Simulation summary

Compound, Space group, System, Method, Remark, Result, experiment
orthorhombic Ta-Al compound Ta3Al5, Pmmm, [010]–[001] shear strain: +3%, PET-MAD-S 1.6 (machine-learned potential), -, energy relative to the unstrained cell 4.119 meV/atom; shear stress 2.636 GPa, -
NiRu, P4/mmm, -, PBE, -, formation energy 0.15 eV/atom, -
ordered W0.5Mo0.5O3, -, "sheet, +2% in-plane uniaxial strain perpendicular to the shortest lattice vector, other dimensions fixed", HSE06@PBE, doubtful, electron affinity 6.76 eV, -
hexagonal molybdenum rhenium selenide MoReSe4, P-6m2, in the MoReS4 lattice, rVV10, -, calculated band gap 0.00 eV, -
anti-CdCl2-type cesium oxide, R-3m, -3.6% isotropic strain within the (0001) plane, HSE06@PBE, -, calculated band gap 2.48 eV, unstrained Cs2O (R-3m): band gap 2.0 eV (approximate)
C11b TaNi2, -, -, EAM (force field), doubtful: it relaxed to a cell whose proportions differ from the given one's by over 8%, volume 12.7 Å³/atom, volume 13.11 Å³/atom (diffraction)
trigonal ordered Ge0.75Sn0.25, P3m1, -, PBE, -, formation energy 0.05 eV/atom, -
Zr2SSe3, -, sheet, rev-vdW-DF2, -, electron affinity 5.25 eV, -